trigonal Cd₅SnS₅Te (#156); MACE-MPA-0 (machine-learned potential); ΔEf: -0.4 eV atom⁻¹
rhombohedral BaCa₂SeO₆ (#148), (0001) plane strained biaxially by -1%; r2SCAN; frequency of the lowest Γ-point optical mode (negative values denote imaginary frequencies): 91.21 1/cm; relative permittivity εr (electronic contribution, averaged over directions): 3.562; isotropically averaged refractive index n(λ → ∞): 1.887; linear birefringence (e-ray index minus o-ray index): -0.013
Zn2HfO4 (Cmmm); MACE-MPA-0 (machine-learned potential) (remark: without LO-TO splitting); ω_max(Γ): 672 1/cm
monoclinic Cu₂CdGeTeSSe₂ (#8); HSE06; calculated band gap: 1.0 eV
Ba2LuPO6 (Fm-3m), on the lattice of Ba2LuSbO6; DD-r²SCANH; calculated smallest valence-to-conduction band gap at the same k-point: 5.307 eV
MgY3C (Pm-3m), +3% uniaxial strain along [110]; r2SCAN; mean density of states in a window of roughly ±0.2 eV centred on EF: 1.181 states/eV per atom; E(ε) − E(0): 6.471 meV atom⁻¹; uniaxial stress (+ tensile, − compressive): 2.886 GPa
cubic V₃In (#223); HSE06; mean density of states in a window of roughly ±0.2 eV centred on EF: 1.271 states/eV per atom
tetragonal TaHfMoRh (#99), using the TaNbMoRh cell parameters; optB88-vdW (remark: doubtful); average electron speed at the Fermi level: 3.200 10⁵ m/s
8H-silicon carbide, external pressure of 5 GPa; Tersoff (force field); V/N: 10 Å³ per atom; vs lab value: SiC (8-layer polytype, P63mc) at ambient pressure: volume = 10.34 Å³/atom (diffraction)
Sr2Ca4TeSe2S3 (C2); PBEsol; V/N: 26 Å³ per atom
Sr2AuAs (R-3m); B1WC; calculated smallest valence-to-conduction band gap at the same k-point: 1.026 eV
tetragonal Ag₂HgGeS₄ (#121), (001) plane strained biaxially by -2%; PET-OMAD-S (machine-learned potential); E(ε) − E(0): 2.942 meV atom⁻¹; average of the two in-plane principal stresses (tension taken as positive): -1.061 GPa
monoclinic ScAgSSe (#8), (010) plane strained biaxially by -3%; PBEsol on HSE06 bands + spin-orbit coupling (remark: doubtful); electron mobility (directional average, 300 K): 55.41 cm² V⁻¹ s⁻¹; average electron mobility μe parallel to the strain plane at room temperature: 48.68 cm² V⁻¹ s⁻¹; electron mobility μe normal to the strain plane at room temperature: 68.86 cm² V⁻¹ s⁻¹; orientation-averaged mobility of holes at room temperature: 128.5 cm² V⁻¹ s⁻¹; average hole mobility in the strained plane at room temperature: 94.00 cm² V⁻¹ s⁻¹; hole mobility μ⊥ at room temperature (perpendicular to the strain plane): 197.5 cm² V⁻¹ s⁻¹
CsKS (R-3m); r2SCAN; orientationally averaged effective hole mass (harmonic average): 3.385 m0
tetragonal WMo₂Ni (#139); LDA; mean density of states in a window of roughly ±0.2 eV centred on EF: 0.895 states/eV per atom; average electron speed at the Fermi level: 3.910 10⁵ m/s
rhombohedral K₂LiP (#160); r2SCAN (remark: doubtful: two programs disagree under PBEsol); c-axis lattice parameter: 17.13 Å